Computed values

trigonal Pd2Zn3 (P-3m1), under biaxial strain of +2% in the (0001) plane by DFT (PBEsol) => cell volume per atom 16 Å³/atom
trigonal InGa5AsSb5 (P3m1), -1.2% uniaxial strain parallel to [0001] by r²SCAN-L => cell volume per atom 29 Å³/atom
tetragonal Pd7In (I4/mmm), at 5 GPa by GFN1-xTB (tight binding) => cell volume per atom 15 Å³/atom
orthorhombic Mn2Co2Ni3 (Cmmm) by SevenNet-0 (machine-learned potential) (remark: not the ground state) => cell volume per atom 11 Å³/atom
monoclinic Bi2Se2Te (Pm) by PET-OMAD-S+D3(BJ) (machine-learned potential) => cell volume per atom 28 Å³/atom; vs measured: Bi2Se2Te (R-3m): volume = 29.43 Å³/atom (diffraction)
tetragonal Ba2CdSe2F2 (P-4m2) by HSE06 hybrid DFT => cell volume per atom 25 Å³/atom
NiGe (F-43m) by r2SCAN meta-GGA => cell volume per atom 18 Å³/atom; vs measured: NiGe (Pnma): volume = 13.40 Å³/atom (diffraction)
trigonal dibismuth tritelluride (P-3m1) by GFN1-xTB (tight binding) => cell volume per atom 30 Å³/atom; vs measured: Bi2Te3 (R-3m): volume = 33.87 Å³/atom (diffraction)